Calculated properties

crystal & symmetry & case & method & remark & result & lab value \\
\hline
SrMg6Zn4 & P-6m2 & Al substituting for Mg (12-fold site), 1 in 18 & DFT (r2SCAN) & - & substitution energy -0.03 eV & - \\
C1 Ge4 Si2 Sn1 & No. 1 & - & DFT (r2SCAN) & - & incompressibility 90 GPa & - \\
Mo1 Se2 Te2 W1 & No. 164 & - & PBEsol+DMFT & - & largest local d moment surviving at long times in the paramagnet 0.046 Bohr magnetons; maximum instantaneous local moment of a d shell 1.774 Bohr magnetons & - \\
Al1 As4 Ga1 In2 & No. 115 & neutral V$_{\mathrm{Ga}}$, pure-element reservoirs, 32-atom supercell & hybrid DFT (HSE06) & doubtful: it includes the strain energy of another functional's geometry & defect formation energy 4.27 eV & - \\
Ag1 Ga1 Sc2 & No. 123 & neutral Ag$_{\mathrm{Sc}}$, pure-element reservoirs, 32-atom supercell & vdW-DF2 & doubtful: it includes the strain energy of another functional's geometry & defect formation energy 0.78 eV & - \\
S3 Se1 Sn1 Zr1 & No. 8 & Br$_{\mathrm{S}}$ (site 4 of 6), 8.33% Br doping & r2SCAN+D3(BJ) & - & cell length a 24.99 Å; unit-cell edge length b 3.707 Å; c-axis length 6.538 Å; average distance from the impurity site to the 3 nearest atoms 2.856 Å; volumetric strain based on volume per atom 2.012 % & - \\
Ni4 Rh1 & No. 139 & (110) facet, 7.2 Å thick & HSE12s & doubtful: the run may have ended in a false, metastable or unconverged electronic or spin state & density of states within about 0.2 eV of the Fermi energy 0.160 states/eV per atom; spin polarisation in the vicinity of the Fermi level 10.71 %; maximum atom-resolved spin moment 1.604 Bohr magnetons & - \\
C3 Cr2 Hf2 & No. 2 & Mn$_{\mathrm{Cr}}$, substitution level 1/10 & DFT (PBEsol) & - & substitution energy 0.06 eV & - \\
Hf3 S3 Se2 Te1 & No. 146 & two-dimensional structure, 2L & rVV10 & doubtful & electron affinity χ 4.99 eV & - \\
Al1 In2 N5 Sc2 & No. 166 & Ti$_{\mathrm{Sc}}$, substitution level 1/8 & SevenNet-l3i5 (machine-learned potential) & - & substitution energy 0.88 eV & - \\
In3 Mg1 Y4 & No. 139 & (100) facet, 10.5 Å thick & PET-MAD-S 1.6 (machine-learned potential) & - & E$_{surf}$ 1.00 J/m2 & - \\
GaAlAs2 & P-3m1 & Zn substituting for Ga, 1 in 9 & DFT (r2SCAN) & - & substitution energy 0.14 eV & - \\
S7 Ta1 Te1 W3 & No. 156 & I$_{\mathrm{S}}$ (site 4 of 7), substitution level 1/28 & HSE06+D3(BJ) & - & density of states within about 0.4 eV of the Fermi energy 0.207 states/eV per atom & - \\
Rh5 V3 & No. 38 & neutral vanadium antisite on the Rh site (site 3 of 3), 32-atom cell, Rh-rich growth conditions & DFT (PBEsol) & - & defect formation energy 1.93 eV & - \\
Ir1 Ta1 & No. 51 & In$_{\mathrm{Ta}}$ (site 1 of 2), substitution level 1/12 & PET-OMat-S (machine-learned potential) & - & substitution energy 1.33 eV & - \\
Co8 Fe1 Ni3 & No. 162 & neutral Co$_{\mathrm{Ni}}$ (site 2 of 2), supercell of 36 atoms & MS0 & - & density of states within about 0.4 eV of the Fermi energy 0.728 states/eV per atom; spin polarisation in the vicinity of the Fermi level -51.13 %; net spin magnetic moment per cell 55.55 Bohr magnetons; maximum atom-resolved spin moment 2.800 Bohr magnetons & - \\
Mg1 Rh1 Zn1 & No. 107 & Al$_{\mathrm{Zn}}$, substitution level 1/9 & SOGGA & - & density of states within about 0.4 eV of the Fermi energy 0.292 states/eV per atom & - \\
Cd2 Se3 Zn1 & No. 157 & (10-10) facet, 12.6 Å thick & hybrid DFT (HSE06) & - & calculated bandgap energy 2.38 eV & bulk Cd2 Se3 Zn1 (alloy, P63mc): band gap 1.99 eV (295 K, photoluminescence) \\
iridium tetrafluoride (IrF$_4$) & No. 43 & (100) facet, 9.4 Å thick & DFT (PBEsol) & doubtful & E$_{vac}$ − E$_F$ 7.18 eV & - \\
Sn6PbGeSi4 & C222 & - & PET-OMat-S (machine-learned potential) & - & polycrystalline shear wave velocity 2.326 km s⁻¹; Θ$_D$ (elastic) 247.0 K & - \\
Cd4 Hg1 Se5 & No. 160 & - & DFT (r2SCAN) & - & calculated bandgap energy 0.47 eV & - \\
Fe1 Ni1 Pt2 & No. 123 & - & DFT (PBEsol) & - & cell length a 3.810 Å; c-axis length 3.638 Å & a = 3.871, c = 3.635 Å (ferronickelplatinum) \\
Ca2 Li1 O6 Re1 & No. 12 & neutral V$_{\mathrm{Li}}$, supercell of 40 atoms & r2SCAN+D3(BJ) & doubtful: the moment doesn't fit the electron count, so bands are partly filled on this k-mesh & net spin magnetic moment per cell 0.837 Bohr magnetons; maximum atom-resolved spin moment 0.063 Bohr magnetons & - \\
β-tellurium trioxide & - & Al$_{\mathrm{Te}}$, substitution level 1/8 & DFT (PBEsol) & - & net spin magnetic moment per cell 3 Bohr magnetons; maximum atom-resolved spin moment 0.369 Bohr magnetons & - \\
Al1 Au2 Zr1 & No. 194 & (10-10) facet, 3.8 Å thick & PET-OMat-S (machine-learned potential) & - & E$_{surf}$ 1.52 J/m2 & - \\
In3 Pd7 & No. 12 & - & DFT-LDA & - & density of states within about 0.2 eV of the Fermi energy 0.300 states/eV per atom & - \\
MnBe5Te6 & Cm & - & hybrid DFT (HSE06) & - & polycrystalline shear wave velocity 2.589 km s⁻¹; Θ$_D$ (elastic) 297.2 K & - \\
monocalcium aluminate (CaAl$_2$O$_4$) & No. 11 & Ce$_{\mathrm{Ca}}$, substitution level 1/4 & MVS & - & net spin magnetic moment per cell 2.002 Bohr magnetons; maximum atom-resolved spin moment 1.423 Bohr magnetons & - \\
Na3Ba3SbBi2 & P31m & - & hybrid DFT (HSE06) & - & calculated largest spacing between adjacent energy levels near the Fermi level 1.108 eV; calculated ε(lowest unoccupied) − ε(highest occupied) 1.108 eV & - \\
Pt1 Rh2 Y5 & No. 69 & neutral Pt$_{\mathrm{Rh}}$, pure-element reservoirs, 32-atom supercell & rev-vdW-DF2 & doubtful: it includes the strain energy of another functional's geometry & defect formation energy -0.80 eV & - \\
Nb1 S8 Ta1 V1 W1 & No. 25 & - & r2SCAN+D3(BJ) & - & formation energy from the elements -1.17 eV/atom & - \\
VCoNi2Si5 & Imm2 & (100) surface, 7.6 Å film & DFT (r2SCAN) & - & average nearest-neighbor distance ⟨d$_{NN}$⟩ 2.281 Å; z$_{max}$ − z$_{min}$ of the slab's atomic positions 5.922 Å; minimum distance between any two atoms 2.177 Å & - \\